With DFT-PBE, we obtain for the (110) tetragonal Pb3SnSeTe3 surface (P4/mmm) (16.1 Å thick film) a theoretical smallest direct gap of 0.188 eV.
With HSE06@PBE, we obtain for a nanosheet of tetragonal WS3 (P4/ncc) (2 monolayers) a theoretical smallest direct gap of 1.577 eV.
Calculations on the (11-20) surface of SnGeSeTe (R3m) (4.2 Å film) with HSE06@PBE yield a theoretical smallest direct gap of 1.611 eV.
Calculations on the (010) orthorhombic TiGeO4 surface (Cmmm) (9.6 Å thick film) with DFT-HSE06 yield a theoretical smallest direct gap of 2.309 eV.
Calculations on the (11-20) rhombohedral B2NP surface (R3m) (5.8 Å thick film) with vdW-DF2 yield a theoretical smallest direct gap of 1.372 eV.
With HSE06@PBE, we obtain for the (110) zincblende MgSe surface (6.3 Å thick film) a theoretical smallest direct gap of 3.642 eV. Experimentally, bulk MgSe (zincblende, F-43m) has a band gap of 4.0 eV.
With HSE06@PBE, we obtain for a nanosheet of rhombohedral BiSbSeTe2 (R3m) (1L nanosheet) a theoretical smallest direct gap of 1.444 eV.
With HSE06@PBE, we obtain for Al3Ga3As4Sb2 (Cm) a theoretical smallest direct gap of 1.341 eV.
With HSE06@PBE, we obtain for a (100) slab of SrCdGeTe4 (roughly 13 angstroms thick, using the ordered phase's crystallographic axes) a theoretical smallest direct gap of 1.113 eV.
Calculations on 9R-ZnS with DFT-HSE06 yield a theoretical smallest direct gap of 3.523 eV. Measurements on ZnS (sphalerite, F-43m) find a band gap of 3.7 eV (0 K).
Calculations on monoclinic ZnGeN2 (P2_1/c) with RPBE yield a theoretical smallest direct gap of 1.814 eV. In the lab, ZnGeN2 (Pna21) shows a band gap of 3.42 eV (powder).
Calculations on chalcopyrite ZnSnSb2 with HSE03 yield a theoretical smallest direct gap of 0.355 eV. Experimentally, it has a band gap of 0.4 eV (chalcopyrite, 298 K).
With DFT-PBEsol, we obtain for the (100) tetragonal Mg5S4Te surface (I-4m2) (4.1 Å thick film) a theoretical smallest direct gap of 1.229 eV.
With DFT-HSE06, we obtain for a sheet of HfSnS4 (P2/m) (1 layer) a theoretical smallest direct gap of 1.928 eV.
Calculations on the (100) surface of CSi2 (Imm2) (8.0 Å film) with RPBE yield a theoretical smallest direct gap of 0.332 eV.
Calculations on the (11-20) rhombohedral Tl3AsSe3 surface (R3m) (9.7 Å thick film) with DFT-PBEsol yield a theoretical smallest direct gap of 1.026 eV. Experimentally, bulk Tl3AsSe3 (R3m) has a band gap of 1.3 eV.
Calculations on the (11-20) rhombohedral CdGeO3 surface (R-3c) (5.3 Å thick film) with HSE06@PBE yield a theoretical smallest direct gap of 2.727 eV.
With DFT (LDA), we obtain for the (10-10) wurtzite CdTe surface (P6_3mc) (15.8 Å thick film) a theoretical smallest direct gap of 0.990 eV. Measurements on CdTe (P63mc) find a band gap of 1.47 eV (film, UV-Vis absorption).
With PBE0@PBE, we obtain for the (10-10) 2H-AlP surface (13.5 Å thick film) a theoretical smallest direct gap of 3.369 eV. In experiments on bulk AlP (cubic, F-43m), the smallest direct gap is 3.6 eV (4.2 K, at Γ point).
With DFT (LDA), we obtain for a nanosheet of monoclinic TaReS4 (Pm) (3 monolayers) a theoretical smallest direct gap of 1.391 eV.
With HSE06@PBE, we obtain for orthorhombic WMoTe4 (Pmma) a theoretical smallest direct gap of 1.272 eV.
With DFT-HSE06, we obtain for a nanosheet of monoclinic ZrSnS4 (P2/m) (2 monolayers) a theoretical smallest direct gap of 1.770 eV.
With DFT-PBEsol, we obtain for the (11-20) trigonal SrCd2Sb2 surface (P-3m1) (4.7 Å thick film) a theoretical smallest direct gap of 1.333 eV.
With HSE06@PBE, we obtain for monoclinic W2SSe3 (C2/m) a theoretical smallest direct gap of 1.799 eV.